δ-Pd2Al3, under 4.5 GPa by r2SCAN+SOC → V/N 15.4 Å3/atom
tetragonal CuHg2GaS4 in I-4 by PBEsol+D3(BJ) (remark: doubtful: it includes the strain energy of another functional's geometry) → ΔE_f -0.46 eV/atom
tetragonal CoRh2Ir in I-4m2 by DFT-PBEsol → magnetic moment per atom 0.48 μ_B/atom
tetragonal KBa2PO in P4/mmm by mTASK → theoretical band gap 1.91 eV
tetragonal AlBN2 in P-4m2, under 5 GPa by B3PW91 → theoretical direct gap E_g,dir 4.896 eV
cubic ZrPd2Cd in Fm-3m, constrained to the ZrPd2In lattice by DFT-r2SCAN → average nearest-neighbor distance 2.852 angstrom, mean distance d_avg of the 8 nearest atoms from the Cd site 2.852 angstrom
tetragonal Ag2ZnPbS4 in I-4, under biaxial strain of -0.5% in the (001) plane by DFT-HSE06 → theoretical band gap 0.81 eV
rock-salt TiC in Fm-3m, +1.5% uniaxial strain along [001] by HSE03 (remark: without LO-TO splitting) → highest Γ-point phonon frequency 535 cm⁻¹
tetragonal Pd5Sn7 in I4mm, -4.5% uniaxial strain parallel to [100] by DFT-HSE06 → V/N 20.7 Å3/atom
orthorhombic LaPt2ZnAg in F222 by AM05 → N(E) within ~0.4 eV of E_F 0.439 states/eV per atom
tetragonal CsMg4PAs2 in P4/mmm, +2% biaxial strain parallel to (100), zero out-of-plane strain by vdW-DF3-opt1 → frequency of the lowest Γ-point optical mode (negative values denote imaginary frequencies) 38.57 cm⁻¹
orthorhombic ordered Hf0.25Zr0.75O2 in C222, constrained to the HfTi3O8 lattice by DFT-HSE06 → theoretical band gap 5.82 eV
orthorhombic H5NF2 in Imm2 by PET-MAD-S 1.6+D3(BJ) (machine-learned potential) → frequency of the lowest Γ-point optical mode (negative values denote imaginary frequencies) 97.94 cm⁻¹
Cd2HgS3 in P63mc by DFT-r2SCAN → V/N 25.6 Å3/atom
Ca2In3GaTe8 in Pm, +1.2% biaxial strain in the (010) plane by DFT-HSE06 → maximum distance from Ca to its first-shell neighbors 3.587 angstrom, strain along the (010) plane normal -0.615 %
rhombohedral Cs2PbSe2O8 in R-3m by DFT-r2SCAN → V/N 18.0 Å3/atom
B2 BaTe by vdW-DF-cx → V/N 37.0 Å3/atom; vs experiment: BaTe (Fm-3m): volume = 42.62 Å³/atom (diffraction)
cubic SnSe2 in Fd-3m by DFT (LDA) → strong-absorption onset (α = 10 μm⁻¹) 1.969 eV, R(589 nm) 36.07 %, index of refraction at 589 nm 3.902, index of refraction at 193 nm 1.137, optical extinction coefficient at a wavelength of 193 nm 2.425; vs experiment: SnSe2 (P-3m1): refractive index = 2.88 (along c)
rhombohedral GaAl3AsSb3 in R3m, +3% uniaxial strain parallel to [1-100] by DFT-r2SCAN → ΔE vs. the undeformed cell 6.969 meV/atom, longitudinal stress in uniaxial tension (+) or compression (−) 2.697 GPa
monoclinic Ba2PbSnO6 in C2/m by DFT-HSE06 → theoretical direct gap E_g,dir 1.318 eV
hexagonal CsY2TlSe4 in P-6m2, +1% uniaxial strain parallel to [0001] by DFT-r2SCAN → lattice parameter along the a axis 4.192 angstrom, lattice constant c 16.28 angstrom, ρ 5.571 g/cm³, average nearest-neighbor distance 3.036 angstrom, minimum first-shell distance around Tl 3.353 angstrom, maximum distance from Tl to its first-shell neighbors 3.353 angstrom
full-Heusler VRu2Si, under 10 GPa by DFT-PBEsol (remark: not the ground state) → frequency of the lowest Γ-point optical mode (negative values denote imaginary frequencies) 255.3 cm⁻¹
orthorhombic AgCu in Pmma by PET-OMAD-S (machine-learned potential) → isotropic shear modulus μ (Hill approximation) 33.66 GPa, Young's modulus E in the Hill approximation 93.11 GPa, ν_H 0.383, longitudinal wave velocity of the polycrystalline aggregate 4.186 km s⁻¹, isotropic aggregate V_S 1.822 km s⁻¹, θ_D from elastic constants 253.9 K
orthorhombic BaCaMg in Imma by DFT-r2SCAN → ΔE_f -0.01 eV/atom
Al3B4N7 in R3m, at 10 GPa by DFT-PBEsol → frequency of the lowest Γ-point optical mode (negative values denote imaginary frequencies) 105.9 cm⁻¹, lattice thermal conductivity (κ_xx + κ_yy + κ_zz)/3 at 300 K 88.82 W/mK, lattice thermal conductivity perpendicular to the c axis at 300 K 100.7 W/mK, c-axis lattice thermal conductivity at 300 K 64.97 W/mK, direction-averaged lattice contribution to the thermal conductivity at 300 K with every element isotopically pure 92.33 W/mK
trigonal Ba3CaFe2O9 in P-3m1 by HISS → magnetic moment per atom 0.00 μ_B/atom
LaN2 in I4/mmm by DFT-PBEsol → in-plane ρλ product 11.28 10⁻¹⁶ Ω m², c-axis resistivity–mean free path product 5.770 10⁻¹⁶ Ω m²
tetragonal Zr2Si in I4/mcm by DFT-r2SCAN (remark: doubtful: two programs disagree under PBEsol) → electron-phonon interaction constant lambda 0.214
AlGa3Se2S2 in Pm by SCAN+rVV10 → ΔE_f -0.75 eV/atom
rhombohedral CaIrGaSi in R3m, constrained to the CaIrGaAl lattice by DFT-r2SCAN → average nearest-neighbor distance 2.665 angstrom, mean distance d_avg of the 6 nearest atoms from the Si site 2.633 angstrom
tetragonal LaCu2AsP in I4mm by MS1 → N(E) within ~0.2 eV of E_F 0.313 states/eV per atom
orthorhombic Ca2Ga2O5 in Fmmm by DFT-PBEsol → ε_s 12.8